Simulation summary

crystal	symmetry	system	theory	G<sub>Hill</sub> [GPa]	polycrystalline Young's modulus (Hill) [GPa]	stiffness matrix element C11 [GPa]	stiffness matrix element C12 [GPa]	stiffness matrix element C44 [GPa]	isotropic Poisson ratio (VRH)	expt.
KF	Fm-3m	at 5 GPa	PET-OMAD-S (machine-learned potential)	22.17	58.84	123.6	23.41	11.92	0.327	KF (Fm-3m) at ambient pressure: Young's modulus = 41 GPa, C11 = 64.8 GPa (single crystal, 300 K), C12 = 14.6 GPa (single crystal, 300 K), Poisson's ratio = 0.274 (298 K); KF (cubic, Fm-3m) at ambient pressure: C44 = 12.32 GPa (single crystal, 295 K); KF (rock salt, Fm-3m) at ambient pressure: shear modulus = 16.41 GPa (300 K, Hill average of single-crystal constants, ultrasonic pulse)